Simulation summary

Formula, Space group, Case, Theory, Calculated band gap [eV], expt.
AuTa5C4, "P63/mmc, #194", -, DFT-r2SCAN, 0.00, -
Ru3P4, "P21/m, #11", -, r2SCAN+rVV10, 0.00, -
FeSr2LiN2, "P42/mnm, #136", -, DFT-HSE06, 1.33, -
ZnMn2As2, "Ibam, #72", -, DFT-HSE06, 1.17, -
PtNiCuO4, "Imma, #74", -, r2SCAN+U, 0.00, -
Ir2AsO5, "P21/c, #14", -, r2SCAN+rVV10, 0.00, -
dicalcium silicate, "Pbcm, #57", -, DFT-r2SCAN, 5.13, -
Ti5O8, "P1, #1", -, DFT-HSE06, 0.87, -
beta-chromium oxyhydroxide, "Pmn21, #31", -, r2SCAN+U, 2.86, "CrO(OH) (phase not stated): optical gap = 3.0 eV (n-type inner layer of passive film on Cr, pH 8.5 buffer, photocurrent spectroscopy)"
SbB2O3F3, P21, -, DFT-HSE06, 6.62, -
SnCdLiNaS4, "Pc, #7", -, DFT-HSE06, 3.26, -
Pd2CuF6, "P21/c, #14", -, r2SCAN+rVV10, 0.73, -
CsBaSi2NH6F22, P1, start: r²SCAN, GW (G0W0@r2SCAN), 10.79, -
Hg2Os2O7, Fd-3m, -, DFT-r2SCAN, 0.00, -
RuTi2LaNa2O9, "P-3c1, #165", -, r2SCAN+U, 0.91, -
SnAl2CdAs4, "I-42m, #121", -, DFT-HSE06, 1.45, -
boron trioxide, "I213, #199", -, DFT-HSE06, 8.48, "B2O3 (α, hexagonal, P3121): band gap = 9.0 eV"
MoCu3La4O12, "P63/mmc, #194", -, r2SCAN+U, 1.54, -
AlV2O4, I41md, -, r2SCANh, 1.09, -
arsenic(III) oxide, "Cc, #9", -, HSE06+D3, 5.22, As2O3 (phase not stated): band gap = 4.0 eV
PtPbS3, "Pnma, #62", -, r2SCAN+rVV10, 0.38, -
MoN, P-43m, -, DFT-r2SCAN, 0.00, "MoN (P63mc): band gap = 0 eV (a metal, no gap)"
ZrMgLu3N5, "Cm, #8", -, DFT-HSE06, 1.22, -
RhAlGaFeO6, "P3m1, #156", -, DFT-HSE06, 2.13, -